At the r2SCAN+rVV10 level, HgAsO3 (P-31m) shows a formation energy of -1.09 eV per atom. At the VASP (PBEsol with hybrid band edges) level, CuGaS2 grown at 600 °C with copper share 0.8 and anion share 1, incorporating 40% CuAlS2 and 10^17.2 zinc dopant atoms per cm³ shows a common logarithm of the compensating charge per cubic centimetre of 18.27 and a chemical potential excess over saturation of -0.746 eV. At the DFT-r2SCAN level, the (310) facet of Ag11Sb (Cmcm) shows a WF of 4.45 eV. At the r2SCAN+rVV10 level, the (001) surface of W2MoSe6 (Cmcm) shows a specific surface energy of 0.19 J m-2. According to our DFT code (PBEsol), Si: the Si(001) surface with 2 Sn and 1 H added, structure e0055c has an energy referenced to the starting point of 0.50 eV. According to DFT-r2SCAN, TbW2Si2C (P4/mmm) (remark: 4f moments left out) has a net magnetization of 0.00 μB per atom. At the DD-RSH-CAM, with the vacuum from r2SCAN+rVV10 level, the (001) surface of Li2TiCl6 (C2/m) shows an IP (DD-RSH-CAM) of 9.67 eV and a DD-RSH-CAM electron affinity of 4.49 eV. At the DFT-PBE level, ThRu2 (Fd-3m) shows a density of 12.79 g/cm3, an E_hull (compound itself excluded from the hull) of 47 meV/atom, a cohesion energy of 6.89 eV per atom and a total DOS at the Fermi energy of 1.42 per eV per atom. According to DFT-r2SCAN, Ba3Te2O9 (P63/mmc) has a density of 6.27 g/cm3 and a cohesion energy of 4.74 eV per atom. At the DFT-PBE level, ReIr (Pmma) shows a formation energy of -0.29 eV per atom. According to VASP (PBEsol with hybrid band edges), aluminum-doped 4H-SiC with a doping concentration of 10^19.5 cm⁻³, grown at 1725 °C, an anion share of 0.9 and a hydrogen pressure of 10^−1 bar (remark: hydrogen from H2 or its compound with the anion, whichever gives it the lower chemical potential) has a base-10 logarithm of the hole concentration per cm³ of 17.05, an acceptor level above the valence band maximum of 0.354 eV, a log10 dopant solubility [cm^-3] of 19.67 and a chemical potential excess over saturation of -0.110 eV. At the DFT-r2SCAN level, SrGaO(BO3) (Pccn) shows a net magnetization of 0.00 μB per atom. At the DFT-r2SCAN level, KHgF3 (Pmma) shows a formation energy of -2.18 eV per atom. According to r2SCAN+rVV10, the (110) facet of Rh2P (dirhodium phosphide) (Fm-3m) has a WF of 4.87 eV. According to DFT-r2SCAN, MgB2H2F6 (R-3) has a calculated direct gap Eg^dir of 8.57 eV. At the band alignment (HSE06, as a correction to r2SCAN+rVV10) level, the (11-20) facet of GeClF3 (R3m) (against: InP) shows a conduction-band discontinuity ΔEC with respect to InP (HSE06 hybrid functional) of 0.80 eV, a HSE06 hole injection barrier from InP of 4.11 eV and a lowest carrier injection barrier from InP calculated with the HSE06 hybrid functional of 0.80 eV. At the DFT-PBE level, the (101) facet of BaAl4 (I4/mmm) shows a specific surface energy of 0.82 J m-2. At the DFT-r2SCAN level, La3Ru2Cu2Zn4 (Immm) shows a net magnetization of 0.00 μB per atom. According to DFT-r2SCAN, Th3WN6 (P1) has a volume per atom of 14.9 Å³/atom. According to DFT-r2SCAN, TaSbO5 (Cc) has a net magnetization of 0.00 μB per atom. According to r2SCAN+rVV10, CoFe2AsTe5 (P-1) has a net magnetization of 0.11 μB per atom. At the DFT code (r2SCAN) level, cubic BN doped with beryllium to a concentration of 10^18.78 cm⁻³ and grown at 1700 °C and anion share 1 shows a base-10 logarithm of the hole concentration per cm³ of 18.09 and a chemical potential excess over saturation of -0.792 eV. According to r2SCAN+rVV10, KSnBr3 (potassium tin tribromide) (R-3) has a net magnetization of 0.00 μB per atom. According to DFT-HSE06, Ca3Sb2 (calcium antimonide) (Pnma) has a calculated band gap Eg of 1.23 eV. According to DFT-r2SCAN, KGeIO6 (P312) has a net magnetization of 0.00 μB per atom. At the DFT-r2SCAN level, Ra3Sc2O6 (Pc) shows a net magnetization of 0.00 μB per atom. At the DFT-r2SCAN level, YMg2 Laves phase shows a formation energy of -0.11 eV per atom. In the lab, YMg2 (P63/mmc) shows a formation enthalpy of -36.01 kJ/mol (calorimetry). At the DFT-r2SCAN level, LiEuF3 (Pm-3m) shows a calculated band gap Eg of 1.11 eV. According to a hybrid's calculation of manganese's light (HSE06 ΔSCF on r2SCAN+U's structure, scaled to measurement), Cs2Zn(CO3)2 (I-42d) has a Mn²⁺ photoluminescence (PL) energy of 2.21 eV. According to DFT-r2SCAN, LaCoNi (Imma) has a maximum local moment m_max of 1.51 Bohr magnetons, a magnetic polarization J of 0.00 T, a Fermi-level spin polarization magnitude of 0.0 % and an E(lowest non-FM order) − E(FM) of -59 meV per magnetic atom. At the DFT-PBE level, LaAuAl3 (I4mm) shows a net magnetization of 0.00 μB per atom. At the VASP (PBEsol with hybrid band edges) level, beryllium-doped GaAs with a dopant concentration of 10^20.4 cm⁻³, grown at 900 °C and anion share 0.8 shows a base-10 logarithm of the hole concentration per cm³ of 20.25, an acceptor level above the valence band maximum of 0.0202 eV, a log10 dopant solubility [cm^-3] of 20.23 and a chemical potential excess over saturation of 0.0581 eV.